| Crystal | Symmetry | Case | Functional | Remark | Result | measured |
|---|---|---|---|---|---|---|
| monoclinic Ag3In3Bi2 | Pm, No. 6 | at 1.5 GPa | DFT (PBEsol) | - | average DOS within approximately ±0.2 eV of the Fermi level 0.407 states/eV per atom | - |
| rhombohedral SrTiO2 | R3m, No. 160 | - | DFT (PBEsol) | - | average DOS within approximately ±0.2 eV of the Fermi level 0.636 states/eV per atom; ⟨v_F⟩ 2.319 10⁵ m/s; spin polarization near the Fermi level -12.11 %; largest atomic spin magnetic moment 0.313 μ_B | - |
| Nb | - | -0.75% biaxial strain in the (001) plane | r2SCAN+SOC | - | average DOS within approximately ±0.2 eV of the Fermi level 1.442 states/eV per atom; ⟨v_F⟩ 5.853 10⁵ m/s; strain energy E_s 1.443 meV per atom; mean in-plane normal stress in the tension-positive convention -1.749 GPa | - |
| cubic Li2AgBi | F-43m, No. 216 | - | AM05 | doubtful | average DOS within approximately ±0.2 eV of the Fermi level 0.068 states/eV per atom | - |
| cubic Ba2TiTaO6 | Fm-3m, No. 225 | - | DFT (PBE) | - | average DOS within approximately ±0.2 eV of the Fermi level 0.251 states/eV per atom | - |
| hexagonal NbRh2 | P6_422, No. 181 | at 4.5 GPa | DFT (PBE) | - | average DOS within approximately ±0.2 eV of the Fermi level 0.902 states/eV per atom | - |
| CuAlAsI | - | two-dimensional (2D) nanosheet | DFT (PBEsol) | - | average DOS within approximately ±0.2 eV of the Fermi level 0.531 states/eV per atom | - |
| monoclinic HfTiSiGe | Pm, No. 6 | -3% biaxial strain in the (001) plane, other dimensions held | DFT (r2SCAN) | - | average DOS within approximately ±0.2 eV of the Fermi level 0.307 states/eV per atom; strain energy E_s 34.95 meV per atom; mean in-plane normal stress in the tension-positive convention -12.17 GPa | - |
| hexagonal MnTe | P6_3/mmc, No. 194 | +1.2% biaxial strain in the (0001) plane | TPSS | doubtful | average DOS within approximately ±0.2 eV of the Fermi level 0.242 states/eV per atom | - |
| La3In | P63/mmc | -3.6% biaxial strain in the (10-10) plane | AM05 | - | average DOS within approximately ±0.2 eV of the Fermi level 1.217 states/eV per atom | - |
| tetragonal Mn3NiN | P4/mmm, No. 123 | +1% uniaxial strain along [110] | DFT (PBEsol) | - | average DOS within approximately ±0.2 eV of the Fermi level 0.936 states/eV per atom; spin polarization near the Fermi level 49.76 %; largest atomic spin magnetic moment 2.738 μ_B; strain energy E_s 0.962 meV per atom | - |
| orthorhombic ordered PdGe0.5Si0.5 | Pmc2_1, No. 26 | -3% biaxial strain in the (001) plane | rev-vdW-DF2 | - | average DOS within approximately ±0.2 eV of the Fermi level 0.233 states/eV per atom | - |
| cubic NiMo | Pm-3m, No. 221 | - | DFT (PBE) | - | average DOS within approximately ±0.2 eV of the Fermi level 1.610 states/eV per atom; ⟨v_F⟩ 3.245 10⁵ m/s | - |
| tetragonal Hf3Ge2 | P4/mbm, No. 127 | - | DFT (PBEsol) | - | average DOS within approximately ±0.2 eV of the Fermi level 0.688 states/eV per atom | - |
| B2 YRh | - | at 8 GPa | DFT (r2SCAN) | doubtful | average DOS within approximately ±0.2 eV of the Fermi level 0.468 states/eV per atom; ⟨v_F⟩ 5.385 10⁵ m/s | - |
| rhombohedral ordered Sn0.1Ge0.7Si0.2 | R3m, No. 160 | +1.5% biaxial strain in the (0001) plane | GFN1-xTB (tight binding) | - | average DOS within approximately ±0.2 eV of the Fermi level 0.060 states/eV per atom; strain energy E_s 4.180 meV per atom; mean in-plane normal stress in the tension-positive convention 1.775 GPa | - |
| orthorhombic Ba2FeNbO6 | Amm2, No. 38 | - | DFT (r2SCAN) | - | average DOS within approximately ±0.2 eV of the Fermi level 0.137 states/eV per atom; spin polarization near the Fermi level -62.82 %; largest atomic spin magnetic moment 3.986 μ_B | - |
| orthorhombic Pt2CoGe2 | Amm2, No. 38 | at 2.5 GPa | DFT (LDA) | - | average DOS within approximately ±0.2 eV of the Fermi level 0.552 states/eV per atom | - |
| tetragonal Ru2HgSi | P4/mmm, No. 123 | +2.4% uniaxial strain along [110], other dimensions held | DFT (PBE) | - | average DOS within approximately ±0.2 eV of the Fermi level 1.094 states/eV per atom; ⟨v_F⟩ 3.050 10⁵ m/s | - |
| hexagonal In2SbBr | P-6m2, No. 187 | - | PBE+D3(BJ) | - | average DOS within approximately ±0.2 eV of the Fermi level 0.437 states/eV per atom | - |
| Mo3SnTe8 | - | two-dimensional (2D) nanosheet | DFT (LDA) | - | average DOS within approximately ±0.2 eV of the Fermi level 0.457 states/eV per atom | - |
| TiCoCuAl | Pmm2 | - | DFT (LDA) | - | average DOS within approximately ±0.2 eV of the Fermi level 0.761 states/eV per atom; ⟨v_F⟩ 3.126 10⁵ m/s | - |
| rhombohedral ordered Ta1.5Nb1.5Ge | R32, No. 155 | - | LAK | - | average DOS within approximately ±0.2 eV of the Fermi level 1.080 states/eV per atom | - |
| orthorhombic Hf2AlB2 | Cmmm, No. 65 | - | DFT (r2SCAN) | - | average DOS within approximately ±0.2 eV of the Fermi level 0.271 states/eV per atom | - |
| rhombohedral Li4CaCdGe2 | R-3m, No. 166 | -2% biaxial strain in the (0001) plane | DFT (PBE) | - | average DOS within approximately ±0.2 eV of the Fermi level 0.245 states/eV per atom; strain energy E_s 3.553 meV per atom; mean in-plane normal stress in the tension-positive convention -1.506 GPa | - |
| cubic Mn4N | P-43m, No. 215 | - | DFT (PBEsol) | doubtful | average DOS within approximately ±0.2 eV of the Fermi level 1.305 states/eV per atom | - |
| tetragonal ZrBrCl | P4/nmm, No. 129 | - | DFT (PBEsol) | - | average DOS within approximately ±0.2 eV of the Fermi level 1.545 states/eV per atom | - |
| monoclinic TiTaMo4 | P2/m, No. 10 | - | revPBE | - | average DOS within approximately ±0.2 eV of the Fermi level 0.796 states/eV per atom | - |
| rock salt TiC | - | - | AM05 | - | average DOS within approximately ±0.2 eV of the Fermi level 0.152 states/eV per atom; ⟨v_F⟩ 5.568 10⁵ m/s; isotropic shear modulus μ (Hill approximation) 190.2 GPa; Young's modulus (Voigt–Reuss–Hill average) 462.3 GPa; c11 564.4 GPa; c12 123.3 GPa | shear modulus = 186 GPa (face centered cubic), Young's modulus = 451 GPa (NaCl type, 298 K), C11 = 500 GPa (NaCl structure), C12 = 113 GPa (cubic, single crystal, 298 K) |
| monoclinic TaNb3Si3Ge | Pm, No. 6 | +1.2% uniaxial strain along [001] | DFT (r2SCAN) | - | average DOS within approximately ±0.2 eV of the Fermi level 0.379 states/eV per atom; strain energy E_s 1.306 meV per atom; σ (uniaxial, tension positive) 2.117 GPa | - |
| alpha-MoSi2 | - | +2% biaxial strain in the (110) plane, other dimensions held | optB86b-vdW | - | average DOS within approximately ±0.2 eV of the Fermi level 0.096 states/eV per atom | - |
| trigonal CoPd | P3m1, No. 156 | spins ferromagnetic | DFT (PBE) | - | average DOS within approximately ±0.2 eV of the Fermi level 1.184 states/eV per atom; spin polarization near the Fermi level -65.51 %; largest atomic spin magnetic moment 2.075 μ_B | Co0.5Pd0.5 (alloy, Fm-3m): ordered moment = 1.97 μB (for Co, magnetic diffuse neutron scattering) |